r2SCAN meta-GGA predicts that ZrTi4N5 in R-3m has a net magnetization of 0.0 μB/atom.

r2SCAN meta-GGA predicts that Pb$_{4}$Zr$_{9}$N$_{6}$ in R$\bar{3}$m has a density ρ of 8.94 g/cc, a decomposition energy ΔE$_{d}$ (compound minus competing phases) of 64 meV per atom, a cohesive energy of 6.08 eV atom⁻¹ and a N(E$_{F}$) of 0.45 per eV per atom.

r2SCAN meta-GGA gives Ca$_{3}$MoO$_{6}$ in R$\bar{3}$c a density ρ of 3.85 g/cc, a decomposition energy ΔE$_{d}$ (compound minus competing phases) of 50 meV per atom and a cohesive energy of 5.78 eV atom⁻¹.

HSE06 hybrid DFT gives Ba$_{4}$Ti$_{2}$O$_{7}$(O$_{2}$) in Pmma a theoretical E$_{g}$^dir of 3.57 eV.

r²SCAN+rVV10 predicts that MgRu$_{2}$OsSi$_{4}$ in P$\bar{1}$ has a cell volume per atom of 14 A^3/atom.

r²SCAN+U predicts that epsilon-TiO has a theoretical band gap of 0.0 eV.

r2SCAN meta-GGA predicts that Cu2NiAlS4 in I-4 has a net magnetization of 0.0 μB/atom.

HSE06 hybrid DFT predicts that NaCdInBr4 in Pnma has a theoretical band gap of 3.1 eV.

r²SCAN+rVV10 predicts that RbNbSe$_{2}$ in Pnma has a formation energy per atom of -1.2 eV atom⁻¹.

HSE06 hybrid DFT gives KAuF$_{6}$ in R$\bar{3}$ a theoretical E$_{g}$^dir of 4.44 eV and a theoretical fundamental gap including spin–orbit effects of 4.41 eV.

r2SCAN meta-GGA gives the hexagonal MoP (11$\bar{2}$2) surface a γ$_{surf}$ of 2.2 J m-2.

r2SCAN meta-GGA predicts that Y$_{2}$MgZrO$_{6}$ in P2$_{1}$/c has a bulk modulus of 157 GPa.

r²SCAN+rVV10 predicts that RaSmCdPSe2 in Cmcm has a bulk modulus of 47 GPa.

HSE06 hybrid DFT predicts that dolomite-type MgSn(BO$_{3}$)$_{2}$ has a theoretical band gap of 5.9 eV.

r2SCAN meta-GGA gives the (111) surface of PbY8Ta3O21 in C2 (remark: may be polar) a γ$_{surf}$ of 1.2 J m-2.

As measured, Nd2O3 (P-3m1) has a bulk modulus of 142 GPa (XRD under pressure). r2SCAN meta-GGA predicts that Nd2O3 in R-3c has a bulk modulus of 125 GPa.

r²SCAN (on a learned potential's structures, which DFT didn't relax again where its forces were small, with any size correction from that potential's own relaxations) gives HfTaO3N in P21/c (ion: Cu, by: interstitial, directions: 1) an interstitial Cu migration barrier along the lowest-energy path of 2.04 eV.

r²SCAN+rVV10 predicts that RaBa(O$_{2}$)$_{2}$ in Pnma has a density ρ of 6.89 g/cc, a decomposition energy ΔE$_{d}$ (compound minus competing phases) of 17 meV per atom and a cohesive energy of 4.61 eV atom⁻¹.

an optimally tuned hybrid with spin-orbit coupling predicts that BeTi(AsO4)2 in I-4 has a theoretical band gap of 7.1 eV.

r2SCAN meta-GGA predicts that Ti$_{2}$NbCd$_{2}$N$_{2}$ in R3m has a formation energy per atom of -1.0 eV atom⁻¹.

r²SCAN+U predicts that Ca$_{3}$CoAs$_{4}$O$_{14}$ in C2 has a formation energy per atom of -2.1 eV atom⁻¹.

HSEsol predicts that SrAu$_{2}$O$_{4}$ in I4$_{1}$/a has a theoretical E$_{g}$^dir of 3.40 eV, a theoretical fundamental gap including spin–orbit effects of 3.26 eV and a density ρ of 9.53 g/cc.

r2SCAN meta-GGA predicts that NbO$_{2}$ in P2$_{1}$/c has a decomposition energy ΔE$_{d}$ (compound minus competing phases) of 53 meV per atom and a N(E$_{F}$) of 0.07 per eV per atom.

a hybrid's calculation of manganese's light (HSE06 ΔSCF on r²SCAN+U's structure, scaled to measurement) gives Ca3CdTa4O14 in R-3m a Mn²⁺ emission energy of 2.3 eV.